First-principles data

LDA gives CdHgS$_{2}$ in P3m1 a mean atomic volume of 24.2 Å³ per atom. HSE06 gives In5P2As2Sb in R3m a mean atomic volume of 28.6 Å³ per atom. PET-MAD-S 1.6 (machine-learned potential) gives CaMg$_{2}$PAs in P3m1 a mean atomic volume of 22.4 Å³ per atom. r2SCAN+D3(BJ) predicts that CdHg$_{5}$S$_{2}$Se$_{4}$ in P1 (under biaxial strain of +1% in the (001) plane) has a mean atomic volume of 28.0 Å³ per atom. PET-MAD-S 1.6 (machine-learned potential) gives Rb$_{2}$NbSeBr$_{4}$Cl in I4mm a mean atomic volume of 31.9 Å³ per atom. PBEsol predicts that GaB3N4 in Cm has a mean atomic volume of 7.2 Å³ per atom. HSE06 predicts that RhTeS$_{2}$ in C2/m has a mean atomic volume of 20.9 Å³ per atom. HSE06+D3(BJ) predicts that ZrVBr6 in P-31m (at 3 GPa) has a mean atomic volume of 25.5 Å³ per atom. PET-OMat-S+D3(BJ) (machine-learned potential) predicts that Y$_{2}$Cl$_{2}$IBr$_{3}$ in P1 has a mean atomic volume of 35.1 Å³ per atom. HSEsol predicts that SrPtCuZn in R3m has a mean atomic volume of 21.2 Å³ per atom. r2SCAN gives In$_{4}$SbN$_{3}$ in P$\bar{4}$3m a mean atomic volume of 19.7 Å³ per atom. PBEsol gives Rb$_{2}$ZnO$_{2}$ in I4/mmm a mean atomic volume of 22.7 Å³ per atom. Experimentally, Rb2ZnO2 (P21/c) has a volume of 21.15 Å³/atom (diffraction). LDA predicts that Ca$_{2}$SnS$_{3}$ in P$\bar{3}$m1 has a mean atomic volume of 22.4 Å³ per atom. PBEsol gives K2HfH6 in P-62m (+0.5% biaxial strain in the (0001) plane) a mean atomic volume of 12.4 Å³ per atom. PBEsol predicts that ScVO$_{4}$ in P2/c (under 3 GPa) has a mean atomic volume of 9.9 Å³ per atom. Experiment gives ScVO4 (I41/amd) at ambient pressure a volume of 11.72 Å³/atom (diffraction). r2SCAN-L predicts that CaVB$_{4}$ in P6/mmm has a mean atomic volume of 9.6 Å³ per atom.